Computed values

Formula	Space group	Case	Method	Remark	Result	observed
ScTiAuGa	P4mm	-	r2SCAN	-	density 8.553 g/cm³; mean distance to the nearest neighbour 2.830 Å; lattice constant a 3.019 Å; lattice constant c 7.657 Å; mean distance from the Au site to its 12 nearest neighbours 2.930 Å	-
LaPdZn2Si	Imm2	-	TM	-	volume 18.3 Å³/atom	-
Cs2KI3	P-3m1	-	HSE03	-	computed band gap 4.57 eV	-
ScPt2Zn	I4/mmm	-	HISS	-	elastic Debye temperature 324.7 K	-
LaNi2SbC	Cmcm	-	PBEsol	-	energy of formation -0.35 eV/atom	-
GaAl2N3	Imm2	under an applied pressure of 6 GPa	PET-MAD-S 1.6 (machine-learned potential)	-	mean lattice thermal conductivity at 300 K 125.5 W/(m K); mean lattice thermal conductivity at 300 K with a single isotope of each element 132.8 W/(m K)	-
Au6Ag	P4/mmm	-	SevenNet-l3i5 (machine-learned potential)	-	bulk modulus 113 GPa	-
YSc2AlN4	R-3m	ε_biax = -1.6% in the (10-10) plane	HSE06	-	lowest optical phonon at the zone centre (negative if imaginary) 141.5 cm⁻¹	-
ordered Ga0.8Al0.2N	I-4	-	PBEsol	-	volume 11.2 Å³/atom	-
Ag6Au2Te3Se	R3	-	mBEEF	-	hole mass (harmonic mean over directions) 0.871 m_e	-
Cu2ZnGeTe4	I-4	-2% uniaxial strain along [100]	HISS+SOC	-	volume 27.0 Å³/atom	-
Rb2N2F	C2/m	-	r2SCAN	-	density of states within about 0.4 eV of the Fermi level 0.408 states/eV per atom; highest zone-centre vibration of the computed cell 1942 cm⁻¹	-
Rb2AuCl	Cmcm	-2.4% uniaxial strain along [010]	PBEsol	without LO-TO splitting	top optical phonon 162 cm-1	-
MgCd4S2Se3	Imm2	+3% (001) biaxial strain, out-of-plane dimension fixed	PBEsol	without LO-TO splitting	top optical phonon 298 cm-1	-
ReVS3Te	P3m1	-	SCAN+rVV10	-	energy of formation -0.51 eV/atom	-
RbZnSb	F-43m	-	HSE06	-	computed band gap 0.00 eV	-
CuNb2S5O	P1	-	PBEsol	-	volume 20.6 Å³/atom	-
YTlSnI6	P312	-	r2SCAN	-	volume 46.1 Å³/atom	-
PbMg2ZnSeTe3	Amm2	-	LAK	doubtful: it includes the strain energy of another functional's geometry	energy of formation -0.61 eV/atom	-
Mg4CdZnO6	P-3m1	-	r2SCAN	-	lattice constant a 3.033 Å; lattice constant c 15.03 Å; density 5.148 g/cm³; mean distance to the nearest neighbour 2.128 Å; shortest distance from Cd to its first shell of neighbours 2.325 Å; longest distance from Cd to its first shell of neighbours 2.325 Å	-
CoNi3	I4/mmm	-	EAM (force field)	-	shear modulus (Hill average) 79.60 GPa; Young's modulus (Hill average) 208.1 GPa; elastic constant C11 238.1 GPa; elastic constant C12 150.8 GPa; elastic constant C13 150.3 GPa; elastic constant C33 237.3 GPa	-
Co2NiPt3Cu6	C2/m	-	EAM (force field)	-	shear modulus (Hill average) 48.69 GPa; Young's modulus (Hill average) 132.3 GPa; highest zone-centre vibration of the computed cell 283.1 cm⁻¹; energy of mixing from CoPtCu2 and NiPtCu2 in the R-3m structure 0.114 meV/atom; Poisson's ratio (Hill average) 0.359; longitudinal speed of sound in a polycrystal 4.119 km/s	-
ordered In0.2Ga0.8Sb	R3m	ε_biax = +2.4% in the (0001) plane	PBEsol	without LO-TO splitting	top optical phonon 207 cm-1	-
CrSi2	P4/mmm	-	PBEsol	not the ground state	longitudinal speed of sound in a polycrystal 7.773 km/s; transverse speed of sound in a polycrystal 4.329 km/s; elastic Debye temperature 605.7 K	CrSi2 (P6222): Debye temperature 793 K (single crystal, from elastic constants, from the single-crystal elastic constants of Nakamura)